| Compound | Space group | System | Theory | Volume [Å³ per atom] | observed |
|---|---|---|---|---|---|
| GeSb4Te4 | P-3m1 | - | LDA | 29.7 | - |
| Ge3Pb2C3 | P3m1 | - | PET-OMat-S (machine-learned potential) | 17.6 | - |
| Cu2InGaTe4 | No. 82 | - | PBEsol | 28.1 | - |
| ScTaH2 | Pmmm | -0.75% biaxial strain in the (001) plane | PET-OMat-S (machine-learned potential) | 11.4 | - |
| Sr2HfPbO6 | No. 123 | - | MACE-MPA-0 (machine-learned potential) | 14.9 | - |
| ordered Sc0.5Al0.5N | No. 156 | +1.5% biaxial strain in the (0001) plane | r2SCAN | 12.5 | - |
| TiSi2O6 | C2 | -3.6% uniaxial strain along [010] | MACE-MPA-0 (machine-learned potential) | 14.8 | - |
| ordered Hf0.5Zr0.5O2 | No. 115 | - | RPBE | 11.8 | - |
| rocksalt TiN | No. 225 | -2% uniaxial strain along [001] | SevenNet-l3i5 (machine-learned potential) | 9.5 | unstrained TiN (Fm-3m): volume = 9.49 Å³/atom (diffraction) |
| Mg2TiSiO6 | No. 146 | -2.4% uniaxial strain along [11-20] | PET-OMat-S (machine-learned potential) | 9.5 | - |
| Sc3InN4 | P4/mmm | - | PBEsol | 11.6 | - |
| HfNi2Si2 | I4/mmm | +2% biaxial strain in the (001) plane | PBEsol | 13.5 | - |
| greenockite (CdS) | - | - | PBE+D3 | 25.0 | volume = 25.12 Å³/atom (diffraction) |
| Ta2MoN3 | P-6 | - | PBE | 11.4 | - |
| AgInCuSn | No. 6 | at 2 GPa | PET-OMat-S (machine-learned potential) | 20.3 | - |
| ordered PtGe0.5Si0.5 | No. 26 | - | PBEsol | 15.6 | - |
| InSc3Al2N6 | No. 156 | - | PET-OMAD-S (machine-learned potential) | 13.1 | - |
| TaTiN | P4/nmm | +0.5% biaxial strain in the (100) plane | r2SCAN | 12.7 | - |
| HfPN3 | No. 38 | - | AM05 | 14.2 | - |
| CaGaN | No. 129 | - | LDA | 15.1 | volume = 16.05 Å³/atom (diffraction) |
| TaNb2N3 | No. 31 | -1.6% biaxial strain in the (001) plane | r2SCAN | 10.6 | - |
| NiCu | No. 141 | - | EAM (force field) | 11.3 | - |
| rock-salt RbBr | Fm-3m | - | LDA | 37.7 | volume = 40.65 Å³/atom (diffraction) |
| YScSi2O7 | No. 5 | +1.5% biaxial strain in the (001) plane | PET-OMat-S (machine-learned potential) | 12.7 | - |